* Al4P3As (P-4m2), -1% biaxial strain in the (001) plane: HSE06 calculated lowest direct band-gap energy E_dir 2.214 eV, energy relative to the unstrained structure 1.846 meV/atom, average in-plane normal stress (+ tensile, − compressive) -1.392 GPa
* monoclinic Ba2 Bi2 O2 S3 (#12), (100) biaxial strain, ε = -1.5%: v2-sregTM calculated lowest direct band-gap energy E_dir 1.945 eV
* rhombohedral Hg1 Mg2 O5 Zn2 (#160), at 6 gigapascals: optPBE-vdW (remark: doubtful: the gap is so narrow that the bands may be crossed or inverted) calculated lowest direct band-gap energy E_dir 0.077 eV
* zinc-blende GaN, under +1.5% shear between [110] and [001]: DD-r2SCANH+SOC calculated lowest direct band-gap energy E_dir 3.416 eV [experimental value: unstrained GaN (zincblende, F-43m): band gap 3.3 eV (low temperature)]
* 2H-WS2 (P63/mmc): LDA calculated lowest direct band-gap energy E_dir 1.743 eV [experimental value: smallest direct gap 1.97 eV (roughly, as the A exciton's energy, at an unstated temperature, by spectroscopic ellipsometry, on exfoliated multilayer flakes)]
* gamma-InSe (R3m), +1.5% shear strain between [1-100] and [0001]: DD-RSH-CAM calculated lowest direct band-gap energy E_dir 1.478 eV [experimental value: unstrained InSe (rhombohedral, R3m): smallest direct gap 1.35 eV]
* tetragonal ordered BeS0.5Se0.5 (#115), uniaxially strained by +0.8% along [110]: r2SCAN0 calculated lowest direct band-gap energy E_dir 4.580 eV
* monoclinic Mg1 Na1 O2 Rb1 (#15), (001) biaxial strain, ε = +1.5%: HSE06 calculated lowest direct band-gap energy E_dir 4.109 eV, energy relative to the unstrained structure 1.980 meV/atom, average in-plane normal stress (+ tensile, − compressive) 1.382 GPa
* trigonal F6 Fr2 Hf1 (#164): DD-r2SCANH calculated lowest direct band-gap energy E_dir 11.93 eV
* tetragonal H1 Se1 Tl1 (#107): HSE06 calculated lowest direct band-gap energy E_dir 2.181 eV
* rhombohedral Bi1 Ca1 Cl1 Mg1 (#166): GW (G0W0 from HSE06) calculated lowest direct band-gap energy E_dir 2.318 eV
* Cd2Zn2S3Se (Cmm2), +2.4% uniaxial strain along [010]: r2SCAN0 calculated lowest direct band-gap energy E_dir 3.131 eV
* trigonal Hf2 S2 Se4 Zr1 (#156), keeping the ZrPt2S2Se4 lattice: M06-SX calculated lowest direct band-gap energy E_dir 1.568 eV
* stannite Cu2HgSiTe4 (#121), (110) biaxial strain, ε = +3%: HSE06 calculated lowest direct band-gap energy E_dir 0.616 eV, energy relative to the unstrained structure 14.68 meV/atom, average in-plane normal stress (+ tensile, − compressive) 2.669 GPa
* trigonal B4 N1 P3 (#156): B1WC calculated lowest direct band-gap energy E_dir 1.545 eV
* K2TlAsBr6 (R3), on the lattice of K2TlAsCl6: DSH calculated lowest direct band-gap energy E_dir 2.056 eV
* orthorhombic Nb1 O10 Ta1 V2 (#38): DD-PBE0+SOC calculated lowest direct band-gap energy E_dir 3.397 eV
* orthorhombic Al4 As1 N1 P2 (#25), uniaxially strained by +0.5% along [001]: HISS+SOC calculated lowest direct band-gap energy E_dir 1.833 eV
* In2ZrF6 (P-3m1), -3.6% biaxial strain in the (0001) plane: HSE06 calculated lowest direct band-gap energy E_dir 4.349 eV
* orthorhombic ordered Cd0.5Zn0.5Se (#31): HSE06 calculated lowest direct band-gap energy E_dir 1.824 eV [experimental value: Cd0.5Zn0.5Se (alloy, F-43m): band gap 2.1 eV (experimental value quoted from Adachi's 2009 compilation)]
* LaAgOS (Cmme), on the lattice of LaAuOS: PBEsol calculated lowest direct band-gap energy E_dir 1.643 eV
* rhombohedral As2 Ga3 In1 P2 (#160), under +3.38% shear between [0001] and [1-100]: MVS calculated lowest direct band-gap energy E_dir 1.377 eV
* ScAlN2 (Pmc21), +0.75% uniaxial strain along [010]: HSE06 calculated lowest direct band-gap energy E_dir 3.300 eV
* rhombohedral S2 Zr1 (#166): DSH calculated lowest direct band-gap energy E_dir 2.747 eV